{"compound": "TiSi₃C₄", "space_group": "Amm2", "system": "Nb_Ti, 1 in 6", "method": "SevenNet-0 (machine-learned potential)", "energy of substitution [eV]": 0.85}
{"compound": "TaNb2Ge2", "space_group": "P4/mbm", "system": "(100) surface, 6.8 Å film", "method": "HSEsol", "remark": "doubtful: it includes the strain energy of another functional's geometry", "surface formation energy [J/m^2]": 2.61}
{"compound": "Pb4Sn3S5Se2", "space_group": "Cm", "system": "Sb substituting for Sn (site 1 of 3), 1 in 9", "method": "DFT (LDA)", "energy of substitution [eV]": 0.95}
{"compound": "moly disilicide", "space_group": "Pnma", "method": "DFT-r2SCAN", "a [Å]": 6.049, "cell length b [Å]": 3.334, "c-axis length [Å]": 8.376, "calculated density [g/cm^3]": 5.982, "⟨dNN⟩ [Å]": 2.496, "smallest interatomic separation [Å]": 2.417, "measured": "MoSi2 (tetragonal, I4/mmm): density = 6.24 g/cm³ (X-ray density)"}
{"compound": "delafossite copper(I) aluminate", "space_group": "R-3m", "system": "Se_Al, 1 in 7", "method": "AM05", "total spin moment per cell [μ_B]": 1, "maximum spin magnetic moment on a single atom [μ_B]": 0.502}
{"compound": "SrRuGe₃", "space_group": "P6₃/mmc", "method": "MACE-MPA-0 (machine-learned potential)", "formation energy from the elements [eV per atom]": -0.40}
{"compound": "beta-plumbic oxide", "space_group": "P4₂/mnm", "system": "Br_O, 1 in 16", "method": "LAK", "remark": "doubtful: it includes the strain energy of another functional's geometry", "energy of substitution [eV]": 1.63}
{"compound": "Sc₂Pt₄AlGe", "space_group": "Amm2", "system": "(010) surface, 7.0 Å film", "method": "DFT-r2SCAN", "electronic DOS in a window of about ±0.2 eV centered on the Fermi energy [states/eV per atom]": 0.409}
{"compound": "Cu2CdGeS3Se", "space_group": "Cm", "system": "Na substituting for Cd, 1 in 4", "method": "DFT (LDA)", "remark": "doubtful: it includes the strain energy of another functional's geometry", "energy of substitution [eV]": -0.50}
{"compound": "wurtzite HgTe", "space_group": "P63mc", "method": "DFT-r2SCAN", "Voigt–Reuss–Hill shear modulus [GPa]": 13.28, "Hill Young's modulus EH [GPa]": 35.81, "stiffness matrix element C11 [GPa]": 58.09, "stiffness matrix element C12 [GPa]": 33.51, "stiffness matrix element C13 [GPa]": 25.19, "stiffness matrix element C33 [GPa]": 70.76, "measured": "HgTe (F-43m): shear modulus = 14.7 GPa, Young's modulus = 39.4 GPa (290 K, Hill average from single-crystal stiffnesses)"}
{"compound": "TiVCrMn", "space_group": "F-43m", "system": "Cr_V×, 32-atom cell", "method": "DFT-PBEsol", "electronic DOS in a window of about ±0.4 eV centered on the Fermi energy [states/eV per atom]": 1.125}
{"compound": "Cu₂SiSSe₂", "space_group": "Cmc2₁", "method": "DFT (LDA)", "directionally averaged hole effective mass (harmonic mean) [m0]": 0.666}